First-principles data

PBE predicts that Ga3Sc3YN7 (space group R3m, #160) has a computed lowest direct bandgap of 1.157 eV.
PBE+D4 predicts that ZnSiO3 (space group Cm, #8) (+1% biaxial strain in the (001) plane) has an average electron effective mass of 0.31 m_e.
PBEsol gives Mg2CdWTe6 (space group Fm-3m) a computed band-gap energy of 0.00 eV.
MACE-MPA-0 (machine-learned potential) gives CuFeP2O7 (space group C2) an atomic volume of 11.5 Å^3/atom.
PBEsol predicts that HfZrO4 (space group P-4m2) (-3% biaxial strain in the (001) plane) has a minimum optical phonon frequency ω_min at the Γ point (imaginary modes negative) of 132.1 cm-1 and an ε∞ (isotropic average) of 5.360.
r2SCAN predicts that In3Sc2YN6 (space group Cm, #8) has a computed band-gap energy of 1.89 eV.
r2SCAN predicts that InCuPt2 (space group P4/mmm, #123) has a computed band-gap energy of 0.00 eV.
PBEsol gives MnZnO3 (space group R32) (+1.5% biaxial strain in the (0001) plane) a relative change in the (0001) interplanar spacing of -1.433 %.
PBEsol predicts that AgLiTe (space group F-43m, #216) has a computed band-gap energy of 0.69 eV.
r2SCAN predicts that ordered Sn0.5Si1.5GeC (space group Pm, #6) (+1.6% biaxial strain in the (010) plane, other dimensions held) has a mean distance to the closest neighbouring atom of 2.063 Å, a shortest Sn–X distance (X in the first shell) of 2.246 Å and a first-shell Sn bond distance (max.) of 2.277 Å.
HSE06@PBE predicts that K2SeBr6 (space group Fm-3m, #225) has a computed band-gap energy of 2.43 eV.
PET-OMAD-S (machine-learned potential) predicts that HgZnCd4Se2Te4 (space group P3m1, #156) has a minimum optical phonon frequency ω_min at the Γ point (imaginary modes negative) of 16.16 cm-1.
GLLB-SC gives a two-dimensional crystal of GeP (+1% biaxial strain in its plane) an average electron effective mass of 0.27 m_e.
GFN1-xTB (tight binding) predicts that VTi3HfN5 (space group Cm, #8) (+1% biaxial strain in the (100) plane) has a strain energy of 2.835 meV atom⁻¹ and a mean in-plane stress (negative in compression) of 4.252 GPa.
PET-OMat-S (machine-learned potential) gives Sn3Co7Pd2 (space group P3m1, #156) a formation energy of 0.02 eV per atom.
r2SCAN predicts that ZrN (space group P6_3/mmc, #194) (-1% uniaxial strain along [0001]) has an atomic volume of 12.0 Å^3/atom. In experiments on unstrained ZrN (Fm-3m), the volume is 11.99 Å³/atom (diffraction).
r2SCAN predicts that PtAs2 (space group Pa-3) has a formation energy of -0.60 eV per atom. As measured, it has a formation enthalpy of -0.6071 eV/atom (powder, 298 K, torsion effusion decomposition pressures).
r2SCAN gives PbV3 (space group P6_3/mmc, #194) an atomic volume of 16.1 Å^3/atom. As measured, PbV3 (Pm-3n) has a volume of 15.04 Å³/atom (diffraction).
GW (G0W0@PBE) predicts that ordered Cd0.5Zn0.5S0.5Se0.5 (space group P3m1, #156) has a computed band-gap energy of 1.53 eV. As measured, Cd0.5Zn0.5S0.5Se0.5 (wurtzite, P63mc) has a band gap of 2.43 eV (film, 300 K, optical transmission).
WC gives cubic perovskite MnRbF3 (space group Pm-3m, #221) (on the lattice of KMnF3) a total magnetic moment per atom of 0.00 Bohr magnetons per atom.
mBJ gives Sn2LaNaO6 (space group I-42m, #121) (remark: doubtful) a reciprocal of the direction-averaged inverse hole effective mass of 2.304 m_e.
revPBE gives MoHfLi2O6 (space group R3, #146) an atomic volume of 12.1 Å^3/atom.
PBE gives CuSc2KO4 (space group C2/m, #12) (at 4 GPa) an atomic volume of 13.3 Å^3/atom.
r2SCAN predicts that a two-dimensional crystal of MoNbTe4 (+0.5% biaxial strain in its plane) has a WF of 5.01 eV.